Q: What does PET-MAD-S 1.6 (machine-learned potential) give for HfMoN2 (space group P-3m1)?
A: The volume is 11.1 Å³ per atom.

Q: What does PBE+U give for Ag2CoP2O7 (space group C2/c)?
A: The volume is 14.6 Å³ per atom.

Q: What does DFT (PBE) give for Sr2HfZrO6 (space group I4/m) (remark: doubtful)?
A: The hole mass (harmonic mean over directions) is 2.250 m_e.

Q: What does DFT (PBE) give for MgCd2SSe2 (space group Imm2) (-1.2% biaxial strain in the (001) plane)?
A: The volume is 27.1 Å³ per atom.

Measurements on Nb0.25Ta0.75 (alloy, Im-3m) find a Debye temperature of 260 K.
Task: estimate the SevenNet-l3i5 (machine-learned potential) result for Ta3Nb (space group Fm-3m).
Answer: longitudinal speed of sound in a polycrystal 3.845 km/s, transverse speed of sound in a polycrystal 1.073 km/s and elastic Debye temperature 138.2 K

Task: estimate the PBEsol+D3(BJ) result for Cd2TeSe (space group P-4m2) (-3% biaxial strain in the (001) plane).
Answer: volume 29.8 Å³ per atom

Q: What does DFT (PBE) give for Ni5Zn4Si (space group P4/mmm)?
A: The density is 8.085 g/cm³, the mean distance to the nearest neighbour is 2.477 Å, the lattice constant a is 2.728 Å, the lattice constant c is 16.09 Å and the mean distance from the Si site to its 8 nearest neighbours is 2.364 Å.

Task: estimate the DFT (PBE) result for CdZn5Te6 (space group P3m1).
Answer: volume 30.6 Å³ per atom

Task: estimate the SevenNet-l3i5 (machine-learned potential) result for SnHfS3 (space group Pnma) (-3% uniaxial strain along [010]).
Answer: energy relative to the unstrained cell 5.676 meV/atom and uniaxial stress, positive in tension -2.444 GPa

Task: estimate the DFT (r2SCAN) result for A15 V3Si (space group Pm-3n) (at 12 GPa).
Answer: density of states within about 0.2 eV of the Fermi level 1.407 states/eV per atom

Q: What does DFT (PBE) give for TaGa2 (space group P6/mmm)?
A: The resistivity times mean free path, ρλ (in the basal plane) is 14.04 10⁻¹⁶ Ω m² and the resistivity times mean free path, ρλ (along c) is 9.740 10⁻¹⁶ Ω m².

Task: estimate the HSEsol result for a nanosheet of Sb2SeTe2 (remark: doubtful).
Answer: electron affinity 4.64 eV

Task: estimate the rev-vdW-DF2 result for HfZr3O8 (space group P-4m2).
Answer: volume 11.2 Å³ per atom

Task: estimate the DFT (PBE) result for Cu3AgBr4 (space group P-43m) (+1% biaxial strain in the (001) plane).
Answer: volume 25.6 Å³ per atom

Q: What does DFT (PBE) give for VGe2Sb (space group R3m) (+0.8% biaxial strain in the (0001) plane)?
A: The density of states within about 0.2 eV of the Fermi level is 0.756 states/eV per atom and the mean Fermi velocity is 2.473 10⁵ m/s.

Task: estimate the DFT (PBE) result for Ga3PAs2 (space group P3m1).
Answer: density 4.748 g/cm³, mean distance to the nearest neighbour 2.433 Å, lattice constant a 4.006 Å, lattice constant c 9.812 Å and mean distance from the Ga site to its 4 nearest neighbours 2.454 Å

Task: estimate the DFT (PBEsol) result for a nanosheet of MgCuClBr3.
Answer: density of states within about 0.2 eV of the Fermi level 0.417 states/eV per atom, spin polarisation near the Fermi level -40.62 % and largest spin moment on one atom 0.382 μB

Q: What does DFT (PBE) give for α-quartz BeF2 (+1.5% shear strain between [11-20] and [0001]) (remark: without LO-TO splitting)?
A: The top optical phonon is 849 cm⁻¹.

Q: What does PET-OMat-S+D3(BJ) (machine-learned potential) give for PbCd3Se4 (space group Cm) (-2.4% biaxial strain in the (100) plane)?
A: The volume is 27.7 Å³ per atom.

In the lab, BaFBr (P4/nmm) shows an optical gap of 7.6 eV (excitation spectrum threshold).
Task: estimate the DFT (PBEsol) result for matlockite-type BaFBr.
Answer: calculated smallest direct gap 4.683 eV

Task: estimate the RPBE result for NaOH (space group Pbcm).
Answer: hole mass (harmonic mean over directions) 1.624 m_e

Task: estimate the PBE+D3(BJ) result for Cd2HgZnS4 (space group P3m1) (-1.6% biaxial strain in the (0001) plane).
Answer: volume 23.7 Å³ per atom

As measured, NbTe4 (P4/mcc) has a band gap of 0 eV (metallic, no gap).
Q: What does revTPSS give for NbTe4 (space group P4/mcc)?
A: The calculated band gap is 0.00 eV.

In experiments on unstrained MgO (Fm-3m), the band gap is 7.7 eV (direct, optical).
Task: estimate the HSE06@PBE result for wurtzite MgO (space group P63mc) (+1.6% uniaxial strain along [11-20], other dimensions held).
Answer: calculated smallest direct gap 4.946 eV